First-principles data

With DFT-PBEsol, we obtain for a sheet of Sn3MgO4 (-0.75% biaxial strain in its plane) (remark: doubtful) a shortest Sn–neighbor distance in the first coordination shell of 2.178 Å.

Calculations on Pb7Se6Te in C2/m with DFT (LDA) yield a volume of 27.7 Å^3/atom.

Calculations on HP3-silicon disulfide with r2SCAN0 yield a calculated lowest direct band-gap energy E_dir of 4.811 eV.

With DFT-PBEsol, we obtain for Si4CGe3 in Amm2, #38 a cell parameter a of 3.711 Å, a unit-cell edge length b of 7.471 Å, a c-axis length of 10.54 Å, a ρ_calc of 3.892 g/cm3, a mean distance to the closest neighbouring atom of 2.165 Å and a shortest Si–neighbor distance in the first coordination shell of 1.988 Å.

With DFT-PBE, we obtain for HgZnTe2 in R3m (-1.2% biaxial strain in the (0001) plane) (remark: doubtful: the gap is so narrow that the bands may be crossed or inverted) a calculated lowest direct band-gap energy E_dir of 0.035 eV.

With HSE06@PBE, we obtain for a sheet of Sb2SeTe2 (+2% uniaxial strain along a shortest lattice vector) a CBM depth below vacuum of 4.37 eV.

With Stillinger-Weber (force field), we obtain for wurtzite cadmium selenide in P63mc, #186 a polycrystalline shear modulus in the Voigt-Reuss-Hill approximation of 31.30 GPa, a Hill Young's modulus EH of 78.59 GPa, an elastic stiffness c11 of 97.14 GPa, an elastic stiffness c12 of 33.87 GPa, an elastic stiffness c13 of 29.68 GPa and an elastic stiffness c33 of 101.3 GPa. Measurements on it find a shear modulus of 15 GPa (polycrystal, 298 K), a Young's modulus of 50 GPa, a C11 of 74.6 GPa (hexagonal, 298 K, ultrasound), a C12 of 45.2 GPa (single crystal, 298 K), a C13 of 39.3 GPa (hexagonal, point group 6mm, single crystal) and a C33 of 84.3 GPa.

With GFN1-xTB (tight binding), we obtain for GaAlAs2 in Pmc21, #26 a volume of 22.8 Å^3/atom.